formula; space group; system; functional; remark; result; experiment
Ga2AlNAs2; P3m1, no. 156; -; SG4; -; DOS within ~0.2 eV of EF 0.100 states/eV per atom; -
Sc5CuS8; F-43m, no. 216; -; PBEsol; -; formation energy per atom -1.76 eV atom⁻¹; -
NiSiP; F-43m, no. 216; -; r2SCAN+rVV10; -; formation energy per atom -0.13 eV atom⁻¹; -
Hg2CuTi-type Ti2CoGe; -; -; PBEsol+DMFT; -; "highest long-lived on-site d-electron moment in the paramagnetic (PM) phase 1.210 μB; largest instantaneous d-shell magnetic moment 1.955 μB"; -
BaBeSnO4; Cm; -; MGGAC; -; calculated minimum vertical band gap 3.722 eV; -
NaGaO2; R-3m; -; HSE06; -; calculated band-gap energy 2.62 eV; -
SrLaAg2As2; P-3m1, no. 164; -; PBEsol; -; average volume per atom 23.6 Å³/atom; -
CdHgSTe; Cm, no. 8; under +3.6% shear between [010] and [001]; PET-OMAD-S (machine-learned potential); without LO-TO splitting; highest phonon wavenumber at q = 0 (without LO–TO splitting) 273 cm^-1; -
Cd2HgZn2S5; R3m, no. 160; -; HSE06; -; calculated band-gap energy 1.69 eV; -
NaCa2PO; P4/mmm, no. 123; -; SOGGA; -; formation energy per atom -1.59 eV atom⁻¹; -
HfW2ZrSi4; Pm, no. 6; -; HSE06; doubtful: it includes the strain energy of another functional's geometry; formation energy per atom -0.47 eV atom⁻¹; -
AcSCl; F-43m, no. 216; +1% biaxial strain parallel to (111), zero out-of-plane strain; PET-OMat-S (machine-learned potential); without LO-TO splitting; highest phonon wavenumber at q = 0 (without LO–TO splitting) 203 cm^-1; -
diplatinum silicide; P4/nmm, no. 129; -; PBEsol; -; average volume per atom 14.8 Å³/atom; Pt2Si (I4/mmm): volume 15.49 Å³/atom (diffraction)
LaRh2B2P; I4/mmm, no. 139; -; HSE06; -; average volume per atom 14.9 Å³/atom; -
barium tin oxide; R-3c, no. 167; -; PBEsol; -; "a-axis length 5.832 angstrom; lattice parameter c 14.27 angstrom; density ρ 7.208 g cm⁻³; average nearest-neighbour interatomic distance 2.215 angstrom; mean bond length at the Sn site for 6-fold coordination 2.063 angstrom"; BaSnO3 (Pm-3m): density 7.238 g/cm³
magnesium orthosilicate; P-3m1, no. 164; -; r2SCAN+D3(BJ)-ATM; -; average volume per atom 10.3 Å³/atom; Mg2SiO4 (Pnma): volume 10.37 Å³/atom (298 K, diffraction)
KLi2As; Pmmn, no. 59; -; PBEsol; -; "a-axis length 4.430 angstrom; lattice parameter b 6.583 angstrom; lattice parameter c 6.263 angstrom; density ρ 2.326 g cm⁻³; average nearest-neighbour interatomic distance 2.792 angstrom"; a = 4.458, b = 6.715, c = 6.27 Å (on the paper's own axes)
LiAgSO4; I-4; -; HSE06; -; calculated minimum vertical band gap 5.315 eV; -
sodium carbide; P-62m, no. 189; -; PBEsol; -; average volume per atom 16.1 Å³/atom; NaC (I41/acd): volume 18.29 Å³/atom (diffraction)
FeMn2CoAl2; I4/mmm, no. 139; -; HSE06; -; magnetic moment per atom 2.05 μB per atom; -
MgSO4; Cmcm; at 2.5 GPa; HSE06; -; calculated minimum vertical band gap 8.103 eV; -
Au4SnIn; Cmmm, no. 65; -; PBEsol; -; "DOS within ~0.2 eV of EF 0.334 states/eV per atom; G_VRH 20.03 GPa; E_Hill 56.74 GPa; Drude plasma energy ħω_p averaged over directions 7.362 eV; (ρλ)_avg over directions 10.31 10⁻¹⁶ Ω m²; ν_VRH 0.416"; -
HfW2S2Se4; P3m1; -; HISS; -; calculated band-gap energy 0.00 eV; -
L10 AuCu; P4/mmm, no. 123; under uniaxial strain of +2% in the [100] direction; HSE06; -; calculated band-gap energy 0.00 eV; -
cobalt digermanide; I4/mcm, no. 140; -; HSE12; -; calculated band-gap energy 0.00 eV; CoGe2 (phase not stated): band gap 0 eV (metallic, no gap)
MgCd3Hg2Te6; P3m1; +2.4% uniaxial strain along [1-100]; PBEsol; -; average volume per atom 34.4 Å³/atom; -
K3Sc3Se2STe3; Cm, no. 8; under uniaxial strain of +0.8% in the [100] direction; r2SCAN; -; static dielectric constant 14.4; -
VPbO2; R-3m, no. 166; under uniaxial strain of +2% in the [11-20] direction; PBEsol; -; lowest ω_opt(Γ) (< 0 if imaginary) 32.60 cm^-1; -
AgBiF4; I4_1/amd, no. 141; -; CAM-B3LYP; -; "calculated minimum vertical band gap 8.110 eV; G_VRH 23.32 GPa; E_Hill 63.68 GPa; C11 108.3 GPa; C12 60.01 GPa; C13 59.48 GPa"; -
ScVB4; Immm, no. 71; same cell size and shape as ScTaB4; r2SCAN+SOC; -; DOS within ~0.2 eV of EF 0.214 states/eV per atom; -
Nb3C2As; P6_3/mmc, no. 194; -; PET-OMat-S (machine-learned potential); -; compression modulus 220 GPa; -
Pt5Li; C2/m, no. 12; -; MACE-MPA-0 (machine-learned potential); -; average volume per atom 15.1 Å³/atom; -